Calculated properties

## PdMgSn (F-43m)
MS-B86bl results
calculated band gap: 0.00 eV

## AgAl3 (C2/c)
DFT-r2SCAN results
density: 4.790 g/cm³
mean distance to the nearest neighbour: 2.810 Å
lattice constant a: 5.663 Å
lattice constant b: 11.52 Å
lattice constant c: 4.879 Å
β of the conventional cell: 124.7 °

## AuAgPb4 (P4/mmm)
DFT-HSE06 results
density of states within about 0.2 eV of the Fermi level: 0.535 states/eV per atom

## rutile-type zirconia (P4_2/mnm)
DFT-r2SCAN results
calculated smallest direct gap: 4.103 eV
observed: ZrO2 (monoclinic, P21/c): smallest direct gap 5.3 eV (electron energy loss spectroscopy)

## GeAlSbSe (P3m1)
EV93 results
remark: doubtful
hole mass (harmonic mean over directions): 0.227 m_e

## Al3P2Sb (I-4m2), -1% uniaxial strain along [001]
TASK results
calculated band gap: 1.82 eV

## Ge3Si2C (I-4m2)
PET-MAD-S 1.6 (machine-learned potential) results
formation energy: 0.37 eV per atom

## Zn3PdAg (C2/c), on the lattice of Ni3PdAg
DFT-PBEsol results
remark: without LO-TO splitting
highest zone-center phonon frequency: 291 cm⁻¹

## AuZnAl4 (I4_1/amd), on the lattice of NiZnAl4
DFT (LDA) results
density of states within about 0.4 eV of the Fermi level: 0.208 states/eV per atom

## CsRbInGaO4 (I-4)
MACE-MPA-0 (machine-learned potential) results
shear modulus (Hill average): 17.15 GPa
Young's modulus (Hill average): 46.21 GPa
elastic constant C11: 99.39 GPa
elastic constant C12: 31.57 GPa
elastic constant C13: 43.05 GPa
elastic constant C33: 48.47 GPa

## HfWSe4 (C2/m)
DFT (LDA) results
density of states within about 0.2 eV of the Fermi level: 0.560 states/eV per atom

## MgRuPdIn (F-43m), -2.4% biaxial strain in the (111) plane, other dimensions held
DFT-HSE06 results
density of states within about 0.2 eV of the Fermi level: 0.292 states/eV per atom
mean Fermi velocity: 7.942 10⁵ m/s
energy relative to the unstrained cell: 21.66 meV/atom
mean in-plane stress, positive in tension: -9.659 GPa

## HfSnS4 (P3m1), -1.5% biaxial strain in the (0001) plane
MACE-MPA-0+D3(BJ) (machine-learned potential) results
volume: 21.4 Å³ per atom

## K2MgTiTe4 (I-42m)
B3PW91 results
volume: 34.7 Å³ per atom

## GeTa3C3Sn (Amm2)
HISS results
calculated band gap: 0.00 eV

## Ag2B2TeS2Se (C2), +3.6% biaxial strain in the (001) plane
DFT-r2SCAN results
volume: 19.2 Å³ per atom